When Ag3Cu3Sn2 (Pm, #6) is calculated with PBEsol, the unit cell dimension a is 5.075 Å, the unit cell dimension b is 4.522 Å, the c-axis lattice parameter is 5.609 Å, the calculated density is 9.700 g/cm³, the nearest-neighbor distance averaged over all atoms is 2.736 Å and the β (conventional cell) is 91.09 degrees.
When W3VS8 (Pmm2, #25) (+0.8% axial strain in the [100] direction) is calculated with PBE+D3(BJ), the unit cell dimension a is 3.177 Å, the unit cell dimension b is 11.91 Å, the c-axis lattice parameter is 5.455 Å, the calculated density is 6.913 g/cm³, the nearest-neighbor distance averaged over all atoms is 2.381 Å and the shortest bond length from V to its first coordination sphere is 2.347 Å.
We ran PBE on Mn2AlSn2 (Cmce, #64) and found that its unit cell dimension a is 5.616 Å, its unit cell dimension b is 18.46 Å and its c-axis lattice parameter is 6.634 Å.
When NiAg3In8 (C2, #5) (+1% axial strain in the [001] direction) is calculated with PBEsol, the unit cell dimension a is 8.696 Å, the unit cell dimension b is 6.721 Å, the c-axis lattice parameter is 8.758 Å, the calculated density is 8.644 g/cm³, the nearest-neighbor distance averaged over all atoms is 2.785 Å and the shortest bond length from In to its first coordination sphere is 2.741 Å.
When rock-salt ZnO (Fm-3m) (-2% biaxial strain in the (111) plane) is calculated with PBE, the unit cell dimension a is 4.305 Å, the calculated density is 6.783 g/cm³, the nearest-neighbor distance averaged over all atoms is 2.152 Å, the shortest bond length from O to its first coordination sphere is 2.152 Å, the longest O–neighbour distance in the first coordination sphere is 2.152 Å and the relative change in the (111) interplanar spacing is 1.631 %. In experiments on ZnO (rock salt, Fm-3m), a = 4.28 Å (high-pressure allotrope). In experiments on unstrained ZnO (rock salt, Fm-3m), the density is 6.91 g/cm³.
We ran PBE on ordered Ta0.5Nb0.5N (C2, #5) (-1.2% axial strain in the [100] direction) and found that its unit cell dimension a is 4.067 Å, its unit cell dimension b is 10.32 Å, its c-axis lattice parameter is 6.519 Å, its calculated density is 11.57 g/cm³, its nearest-neighbor distance averaged over all atoms is 2.201 Å and its shortest bond length from N to its first coordination sphere is 2.199 Å.
When Fe2CoNi3B6 (Amm2) is calculated with PBEsol, the unit cell dimension a is 2.997 Å, the unit cell dimension b is 8.545 Å, the c-axis lattice parameter is 7.261 Å, the calculated density is 7.350 g/cm³, the nearest-neighbor distance averaged over all atoms is 1.949 Å and the shortest bond length from Co to its first coordination sphere is 2.087 Å.
When Ge3Si3N8 (R3) is calculated with PBEsol, the unit cell dimension a is 9.373 Å, the c-axis lattice parameter is 5.755 Å, the calculated density is 4.712 g/cm³ and the nearest-neighbor distance averaged over all atoms is 1.765 Å.
When KBiHf2O6 (Amm2, #38) (ε_biax = +0.75% in the (100) plane) is calculated with PBEsol, the unit cell dimension a is 8.188 Å, the unit cell dimension b is 5.792 Å, the c-axis lattice parameter is 5.933 Å, the calculated density is 8.274 g/cm³, the nearest-neighbor distance averaged over all atoms is 2.130 Å and the shortest bond length from Hf to its first coordination sphere is 2.010 Å.
When 4H-GaSe (ε_biax = +1.5% in the (0001) plane) is calculated with PBE+D3(BJ), the unit cell dimension a is 3.836 Å, the c-axis lattice parameter is 31.53 Å, the calculated density is 4.917 g/cm³, the nearest-neighbor distance averaged over all atoms is 2.476 Å, the shortest bond length from Ga to its first coordination sphere is 2.453 Å and the longest Ga–neighbour distance in the first coordination sphere is 2.499 Å. When unstrained GaSe (hexagonal, layered) is measured, the density is 5.03 g/cm³. When unstrained GaSe (δ, P63mc) is measured, a = 3.755, c = 31.99 Å (single crystal, X-ray diffraction).
We ran PBEsol on TaZrSi2 (R-3m, #166) (ε_biax = -2% in the (0001) plane) and found that its unit cell dimension a is 3.617 Å, its c-axis lattice parameter is 18.55 Å, its calculated density is 7.782 g/cm³, its nearest-neighbor distance averaged over all atoms is 2.576 Å, its shortest bond length from Zr to its first coordination sphere is 2.645 Å and its longest Zr–neighbour distance in the first coordination sphere is 2.645 Å.
We ran PBE+D3(BJ) on WMoS2Te2 (P-6m2, #187) and found that its unit cell dimension a is 3.316 Å, its c-axis lattice parameter is 12.87 Å, its calculated density is 8.120 g/cm³, its nearest-neighbor distance averaged over all atoms is 2.571 Å, its shortest bond length from W to its first coordination sphere is 2.702 Å and its longest W–neighbour distance in the first coordination sphere is 2.702 Å.
When ZrWC (P3m1, #156) (ε_biax = -1.5% in the (11-20) plane) is calculated with r2SCAN, the unit cell dimension a is 3.113 Å, the c-axis lattice parameter is 4.993 Å, the calculated density is 11.23 g/cm³, the nearest-neighbor distance averaged over all atoms is 2.169 Å, the shortest bond length from W to its first coordination sphere is 2.127 Å and the longest W–neighbour distance in the first coordination sphere is 2.151 Å.
We ran PBE+U on Mg2Co2Ta2O9 (P-3c1, #165) and found that its unit cell dimension a is 5.216 Å and its c-axis lattice parameter is 14.16 Å.
We ran PBEsol on LaRu3Si2 (P6/mmm, #191) and found that its unit cell dimension a is 5.626 Å, its c-axis lattice parameter is 3.573 Å, its calculated density is 8.449 g/cm³, its nearest-neighbor distance averaged over all atoms is 2.553 Å, its shortest bond length from La to its first coordination sphere is 3.248 Å and its longest La–neighbour distance in the first coordination sphere is 3.573 Å. Experiment gives LaRu3Si2 (P6/mmm) a = 5.676, c = 3.558 Å (powder XRD at room temperature).
When Gd2Ru4In17 (I-42m, #121) is calculated with PBE+U, the unit cell dimension a is 10.30 Å and the c-axis lattice parameter is 10.59 Å.
We ran PBEsol on ordered AlP0.5As0.5 (R3m, #160) (+3% axial strain in the [0001] direction) and found that its unit cell dimension a is 3.918 Å, its c-axis lattice parameter is 19.89 Å, its calculated density is 3.012 g/cm³, its nearest-neighbor distance averaged over all atoms is 2.413 Å, its shortest bond length from As to its first coordination sphere is 2.441 Å and its longest As–neighbour distance in the first coordination sphere is 2.498 Å.
When rhombohedral Bi (R-3m, #166) is calculated with PBE, the unit cell dimension a is 4.585 Å, the c-axis lattice parameter is 12.14 Å, the calculated density is 9.419 g/cm³, the nearest-neighbor distance averaged over all atoms is 3.108 Å and the d_min(Bi–any atom) is 3.108 Å. In the lab, Bi (R-3m) shows a = 4.546, c = 11.86 Å (hex) and a density of 9.78 g/cm³ (rhombohedral, 293 K).
We ran PBE on Mn8Hg4B (Fd-3m, #227) and found that its unit cell dimension a is 12.37 Å.
When ordered AlAs0.5Sb0.5 (P4/mmm, #123) (at a pressure of 1 GPa) is calculated with r2SCAN, the unit cell dimension a is 3.899 Å, the c-axis lattice parameter is 5.467 Å, the calculated density is 5.008 g/cm³, the nearest-neighbor distance averaged over all atoms is 2.734 Å, the shortest bond length from As to its first coordination sphere is 2.734 Å and the longest As–neighbour distance in the first coordination sphere is 2.757 Å.
We ran rev-vdW-DF2 on AlB2N3 (P-3m1, #164) and found that its unit cell dimension a is 2.711 Å, its c-axis lattice parameter is 20.53 Å, its calculated density is 2.303 g/cm³ and its nearest-neighbor distance averaged over all atoms is 1.595 Å.
When Mg4Nd6Co12Pd (Im-3m, #229) is calculated with PBE, the unit cell dimension a is 9.352 Å.
When Co2NiCu (R3m, #160) is calculated with PBEsol, the unit cell dimension a is 2.459 Å, the c-axis lattice parameter is 24.25 Å, the calculated density is 9.415 g/cm³ and the nearest-neighbor distance averaged over all atoms is 2.427 Å.
We ran PBEsol on ordered Ge0.25Si0.75O2 (P-4, #81) (ε_biax = +1.6% in the (001) plane) and found that its unit cell dimension a is 5.050 Å, its c-axis lattice parameter is 7.377 Å, its calculated density is 2.515 g/cm³, its nearest-neighbor distance averaged over all atoms is 1.635 Å, its shortest bond length from O to its first coordination sphere is 1.626 Å and its longest O–neighbour distance in the first coordination sphere is 1.735 Å.